Calculated properties

neptunium palladium silicide (NpPd₂Si₂) (I4/mmm) was studied in PBE, where its maximum magnetic moment on an individual atom equals 3.53 μ_B, its saturation magnetization equals 0.00 T, its magnitude of the spin polarisation P at the Fermi energy equals 0.0 % and its energetic preference for ferromagnetism over the lowest-lying alternative ordering equals -38 meV per magnetic atom.
NaMn4O8 (C2/m) was studied in r2SCAN+U (remark: the magnetic order is undecided), where its maximum magnetic moment on an individual atom equals 3.29 μ_B, its saturation magnetization equals 0.36 T and its energetic preference for ferromagnetism over the lowest-lying alternative ordering equals -6 meV per magnetic atom.
Within r2SCAN+rVV10, calcium nickel aluminum oxide (CaNi₂AlO₆) (C2) (remark: the magnetic order is undecided) is found to have a maximum magnetic moment on an individual atom of 0.80 μ_B, a saturation magnetization of 0.00 T and an energetic preference for ferromagnetism over the lowest-lying alternative ordering of -1 meV per magnetic atom.
Within r2SCAN, Cu(BF₄)F₂ (C2/m) is found to have a maximum magnetic moment on an individual atom of 1.14 μ_B, a saturation magnetization of 0.00 T and an energetic preference for ferromagnetism over the lowest-lying alternative ordering of -153 meV per magnetic atom.
the Y-U-Pb compound YUPb₆ (P4/mmm) was studied in r2SCAN, where its maximum magnetic moment on an individual atom equals 2.80 μ_B, its saturation magnetization equals 0.00 T, its magnitude of the spin polarisation P at the Fermi energy equals 0.0 % and its energetic preference for ferromagnetism over the lowest-lying alternative ordering equals -28 meV per magnetic atom.
potassium cobalt fluoride (K₅Co₂F₁₂) (C2/m) was studied in r2SCAN+U (remark: the magnetic order is undecided), where its maximum magnetic moment on an individual atom equals 0.92 μ_B and its saturation magnetization equals 0.04 T.
lithium vanadium bromide (Li₂VBr₄) (Cmmm) was studied in r2SCAN+U+rVV10, where its maximum magnetic moment on an individual atom equals 2.58 μ_B, its saturation magnetization equals 0.00 T and its energetic preference for ferromagnetism over the lowest-lying alternative ordering equals -7 meV per magnetic atom.
FeTiO3 (Cc) was studied in r2SCAN+U, where its maximum magnetic moment on an individual atom equals 3.40 μ_B, its saturation magnetization equals 0.00 T and its energetic preference for ferromagnetism over the lowest-lying alternative ordering equals -23 meV per magnetic atom. As measured, FeTiO3 (ilmenite, R-3) has an ordered moment of 4 μB (for Fe).
Within r2SCAN, Ni4Zn (I4/m) is found to have a maximum magnetic moment on an individual atom of 0.60 μ_B, a saturation magnetization of 0.46 T, a magnitude of the spin polarisation P at the Fermi energy of 56 % and an energetic preference for ferromagnetism over the lowest-lying alternative ordering of 28 meV per magnetic atom.
Within r2SCAN, Ni₂TeO₆ (P-31m) is found to have a maximum magnetic moment on an individual atom of 0.90 μ_B, a saturation magnetization of 0.00 T, a magnitude of the spin polarisation P at the Fermi energy of 0.0 % and an energetic preference for ferromagnetism over the lowest-lying alternative ordering of -7 meV per magnetic atom.
Within PBE, Fe₆Si₂P (P-62m) is found to have a maximum magnetic moment on an individual atom of 2.23 μ_B, a saturation magnetization of 1.27 T, a magnitude of the spin polarisation P at the Fermi energy of 73 % and an energetic preference for ferromagnetism over the lowest-lying alternative ordering of 78.9 meV per magnetic atom.
Within r2SCAN+U, cobalt manganese fluoride (CoMnF₆) (P2/c) is found to have a maximum magnetic moment on an individual atom of 3.26 μ_B, a saturation magnetization of 0.00 T and an energetic preference for ferromagnetism over the lowest-lying alternative ordering of -93 meV per magnetic atom.
Within r2SCAN, spinel ZnCr₂Se₄ is found to have a maximum magnetic moment on an individual atom of 2.92 μ_B. Experiment gives it an ordered moment of 3.04 μB (for Cr, at 1.5 K, by neutron diffraction, on a powder).
spinel CdFe2O4 (Fd-3m) was studied in r2SCAN+rVV10, where its maximum magnetic moment on an individual atom equals 3.90 μ_B, its saturation magnetization equals 0.00 T and its energetic preference for ferromagnetism over the lowest-lying alternative ordering equals -59 meV per magnetic atom.
Sr2CrTaO6 (I4/m) was studied in r2SCAN, where its maximum magnetic moment on an individual atom equals 2.35 μ_B, its saturation magnetization equals 0.00 T and its energetic preference for ferromagnetism over the lowest-lying alternative ordering equals -28 meV per magnetic atom.
Within r2SCAN, the Mn-Ir compound MnIr₃ (Pm-3m) is found to have a maximum magnetic moment on an individual atom of 3.41 μ_B, a saturation magnetization of 0.00 T, a magnitude of the spin polarisation P at the Fermi energy of 0.0 % and an energetic preference for ferromagnetism over the lowest-lying alternative ordering of -40 meV per magnetic atom.